{"compound": "ZnHgP", "space_group": "#216", "method": "DFT-PBEsol", "density of states within about 0.2 eV of the Fermi energy [states/eV per atom]": 0.560, "mean magnitude of the group velocity on the Fermi surface [10⁵ m/s]": 7.036}
{"compound": "GeSiC2", "space_group": "P-4m2", "method": "DFT-PBE", "volume per atom [Å³/atom]": 11}
{"compound": "6H-SiC", "system": "uniaxially strained by +3% along [0001]", "method": "GFN1-xTB (tight binding)", "hole conductivity effective mass (directional harmonic mean) [m_0]": 0.995, "strain energy per atom [meV per atom]": 12.88, "longitudinal stress in uniaxial tension (+) or compression (−) [GPa]": 12.05, "experiment": "unstrained SiC (6H, P63mc): hole mass 1 m_e"}
{"compound": "cubic perovskite MgKF3", "method": "DFT-PBE", "volume per atom [Å³/atom]": 13, "experiment": "volume 12.70 Å³/atom (diffraction)"}
{"compound": "ordered Cd0.5Hg0.5Se", "space_group": "#156", "method": "DFT-PBEsol", "lowest optical phonon frequency at Γ (imaginary shown as negative) [cm^-1]": 24.80}
{"compound": "zircon-type LuAsO4", "method": "PET-OMAD-S (machine-learned potential)", "bulk modulus K [GPa]": 118}
{"compound": "AgYSb2", "space_group": "#129", "method": "PBE+SOC", "density of states within about 0.2 eV of the Fermi energy [states/eV per atom]": 0.274}
{"compound": "rhombohedral TiBaO3", "system": "at 2.5 GPa", "method": "DFT-PBEsol", "unit-cell parameter a [Å]": 5.603, "length of lattice vector c [Å]": 6.875, "volumetric mass density [g/cc]": 6.216, "mean distance to the closest neighbouring atom [Å]": 2.069, "minimum distance from Ti to its nearest neighbors [Å]": 1.898, "longest Ti bond length in the first coordination shell [Å]": 2.071, "experiment": "TiBaO3 (P4mm) at ambient pressure: density 5.9 g/cm³; TiBaO3 (R3m) at ambient pressure: a = 5.654, c = 6.953 Å (diffraction)"}
{"compound": "akimotoite (MgSiO3)", "space_group": "#148", "method": "DFT-PBEsol", "Voigt–Reuss–Hill shear modulus [GPa]": 125.8, "E_VRH [GPa]": 312.5, "single-crystal elastic constant C11 [GPa]": 438.4, "single-crystal elastic constant C12 [GPa]": 147.2, "single-crystal elastic constant C13 [GPa]": 80.20, "experiment": "shear modulus 132 GPa (akimotoite), C11 472 GPa (ilmenite structure, 298 K), C12 168 GPa (ilmenite, single crystal), C13 70 GPa (ilmenite, single crystal); MgSiO3 (phase not stated): Young's modulus 90 GPa (ceramic)"}
{"compound": "zinc-blende BN", "system": "at 4 GPa", "method": "WC", "theoretical band gap E_g [eV]": 4.4, "experiment": "BN (cubic, F-43m) at ambient pressure: band gap 6.5 eV (300 K)"}
{"compound": "NaTaAs2", "space_group": "R-3m", "method": "SevenNet-l3i5 (machine-learned potential)", "volume per atom [Å³/atom]": 21}
{"compound": "ZrVC2", "space_group": "#166", "method": "SevenNet-0 (machine-learned potential)", "heat of formation [eV per atom]": -0.6}